compound & symmetry & observed & functional & remark & result \\
\hline
Al3 Mn1 Ni2 Y3 & #189 & - & vdW-DF-cx & - & electronic density of states near the Fermi level (within about 0.2 eV) 0.751 states/eV per atom; DOS spin polarization near E$_F$ 11.50 %; max. atomic spin moment m$_s$ 2.501 μ_B \\
WTiSi3C5 & P3m1 & - & DFT-HSE06 & doubtful: it includes the strain energy of another functional's geometry & formation energy per atom 0.05 eV per atom \\
Al6 S1 Se5 & #156 & - & r2SCAN+D3(BJ) & - & calculated minimum vertical band gap 2.721 eV \\
Cu3 S4 Sb1 & #215 & Cu3 S4 Sb1 (I-42m): volume 19.49 Å³/atom (diffraction) & DFT-PBEsol & - & V/N 19.2 Å³/atom \\